{"formula": "Cs₂LiLuI₆", "sg": "Fm-3m", "xc": "DFT (r2SCAN)", "volume [Å³ per atom]": 42.5}
{"formula": "monoclinic NaSbS2", "sg": "C2/c", "xc": "r2SCAN+rVV10", "volume [Å³ per atom]": 23.6, "expt.": "NaSbS2 (P-1): volume 23.95 Å³/atom (diffraction)"}
{"formula": "rocksalt PaAs", "xc": "r2SCAN+rVV10", "volume [Å³ per atom]": 23.9}
{"formula": "CeNiAl2", "sg": "Cmcm", "xc": "DFT (r2SCAN)", "volume [Å³ per atom]": 19.1}
{"formula": "RbCu₂TaTe₄", "sg": "Ama2", "xc": "r2SCAN+rVV10", "volume [Å³ per atom]": 30.9}
{"formula": "Li2O", "sg": "Fm-3m", "xc": "DFT (r2SCAN)", "volume [Å³ per atom]": 8.0, "expt.": "volume 8.26 Å³/atom (diffraction)"}
{"formula": "BaPtIn₃", "sg": "I4mm", "xc": "DFT (r2SCAN)", "volume [Å³ per atom]": 27.0}
{"formula": "Nb₄FeSi", "sg": "P4/mcc", "xc": "DFT (PBE)", "volume [Å³ per atom]": 16.2}
{"formula": "HgBeTe₂", "sg": "I-42d", "xc": "DFT (r2SCAN)", "volume [Å³ per atom]": 28.2}
{"formula": "AgMg₂InS₄", "sg": "Pmn2₁", "xc": "DFT (r2SCAN)", "volume [Å³ per atom]": 23.7}
{"formula": "L21 Ru₂NbAl", "xc": "DFT (r2SCAN)", "volume [Å³ per atom]": 14.6, "expt.": "volume 14.43 Å³/atom (diffraction)"}
{"formula": "NaAgCdS₂", "sg": "P3m1", "xc": "DFT (r2SCAN)", "volume [Å³ per atom]": 21.8}
{"formula": "orthorhombic PtSi", "sg": "Pnma", "xc": "DFT (r2SCAN)", "volume [Å³ per atom]": 15.1, "expt.": "volume 14.79 Å³/atom (diffraction)"}
{"formula": "LiSbF₆", "sg": "Fm-3m", "xc": "DFT (r2SCAN)", "volume [Å³ per atom]": 14.8}
{"formula": "K2GeF6", "sg": "P-3m1", "xc": "r2SCAN+rVV10", "volume [Å³ per atom]": 13.5, "expt.": "volume 14.13 Å³/atom (diffraction)"}
{"formula": "KCaP", "sg": "P4/nmm", "xc": "DFT (r2SCAN)", "volume [Å³ per atom]": 31.3}
{"formula": "K₂Zn(CO₃)₂", "sg": "R-3m", "xc": "DFT (r2SCAN)", "volume [Å³ per atom]": 12.0}
{"formula": "ScOI", "sg": "P4/nmm", "xc": "r2SCAN+D4", "volume [Å³ per atom]": 21.1}